DFT results

1. OSn [P6$_3$mc], at the lattice parameters of PbO: r2SCAN+rVV10 mean distance to the nearest neighbour 2.113 Å, mean distance from the Sn site to its 4 nearest neighbours 2.312 Å
2. In$_3$Pd$_4$ [I4/mmm]: LDA density of states within about 0.2 eV of the Fermi level 0.402 states/eV per atom
3. Cd$_2$MgTe$_3$ [Cm], Imm2 atomic arrangement: HSE energy relative to the Cc order -0.030 meV/atom
4. cristobalite-type NOP [I2$_1$2$_1$2$_1$]: GGA-PBEsol (remark: doubtful) mean electron mass 0.88 m_e
5. Br$_5$IMg$_2$Mn [Cm], ferromagnetic (110) sheets with alternating magnetization: rVV10 largest spin moment on one atom 4.490 μB, energy relative to the ferromagnetic start -1.53 meV per Mn atom
6. LiPtTaZn [F$\bar{4}$3m]: r²SCAN mean electron mass 0.34 m_e
7. InGa2Al2P5 [C2221]: r²SCAN volume 21.3 Å³/atom
8. ordered Zr$_{0.5}$Ti$_{0.5}$O$_2$ [P$\bar{4}$2$_1$m], +2% uniaxial deformation along [001]: GGA-PBEsol (remark: without LO-TO splitting) top optical phonon 781 cm-1; vs experimental value: unstrained Zr0.5Ti0.5O2 (alloy, Pbcn): highest zone-centre phonon = 799 cm⁻¹ (Raman spectroscopy)